Crystal & Space group & Case & observed & Functional & Remark & Volume per atom [Å³ per atom] \\
\hline
hexagonal Na$_{3}$Tl$_{3}$Ga$_{2}$N$_{6}$ & P-6, no. 174 & - & - & r²SCAN & - & 15.6 \\
tetragonal SrCo$_{2}$SiGe & I4mm, no. 107 & - & - & r²SCAN & - & 17.1 \\
rhombohedral InGa$_{3}$Al$_{3}$Sb$_{7}$ & R3m, no. 160 & - & - & HSE03+SOC & - & 30.1 \\
Ti7CoCu8 & Pmm2 & +1.5% uniaxial strain along [001] & - & EAM (force field) & - & 14.5 \\
tetragonal La$_{2}$FeIn & P4/mmm, no. 123 & - & - & r²SCAN & doubtful: it relaxed to a cell whose proportions differ from the given one's by over 8% & 27.8 \\
rhombohedral Te$_{2}$Se & R3m, no. 160 & 0.5 GPa & - & HSE06+D3 & - & 30.0 \\
dhcp Al & - & - & Al (Fm-3m): volume 16.41 Å³/atom (diffraction) & GGA-PBEsol & - & 16.2 \\
monoclinic C$_{7}$H$_{5}$P & Pc, no. 7 & under uniaxial strain of -0.5% in the [010] direction & - & HSE06+D3 & - & 12.4 \\